Computed values

ZrIr2Zn in P4/mmm by HSE12s (remark: without LO-TO splitting) => ω_max(Γ) 224 1/cm
ordered In₀.₈Al₀.₂As in R3m, no. 160 by PBEsol (remark: without LO-TO splitting) => ω_max(Γ) 349 1/cm
Zr₂InSn in P4/mmm, no. 123 by SG4 (remark: without LO-TO splitting) => ω_max(Γ) 203 1/cm
XeF₂ (xenon(II) fluoride) in I4/mmm, no. 139 by rVV10 (remark: without LO-TO splitting) => ω_max(Γ) 450 1/cm
cubic calcium difluoride, biaxial ε∥ = +1%, (110) plane by r2SCAN (remark: without LO-TO splitting) => ω_max(Γ) 326 1/cm; vs experiment: unstrained CaF2 (fluorite, Fm-3m): highest zone-centre phonon 323 cm⁻¹ (single crystal, 300 K, Raman spectroscopy)
Cd₇STe₆ in R3̄m, no. 166 by PET-OMAD-S (machine-learned potential) (remark: without LO-TO splitting) => ω_max(Γ) 167 1/cm
MnCo₂Zn₄ in R3̄m, no. 166, at the lattice parameters of MnCo₂Al₄ by r2SCAN (remark: doubtful: the cells may differ in a second way, such as a distortion that only some of them made, so their differences needn't come from the stated change; without LO-TO splitting) => ω_max(Γ) 268 1/cm
Hf₂Au₃Ag in P4mm, no. 99 by PET-OMat-S (machine-learned potential) (remark: without LO-TO splitting) => ω_max(Γ) 157 1/cm
ScSbS₂ in P1, no. 1 by r2SCAN (remark: without LO-TO splitting) => ω_max(Γ) 346 1/cm
CsBaBr₃ in Pnma, no. 62, at the lattice parameters of CsPbBr₃ by PBEsol (remark: without LO-TO splitting) => ω_max(Γ) 163 1/cm
ZrSe5 in Cmcm, -2.4% uniaxial strain along [001], other dimensions held by PET-OMAD-S+D3(BJ) (machine-learned potential) (remark: without LO-TO splitting) => ω_max(Γ) 301 1/cm
Cu₂Ag₃ in C2/m, no. 12 by PBEsol (remark: without LO-TO splitting) => ω_max(Γ) 193 1/cm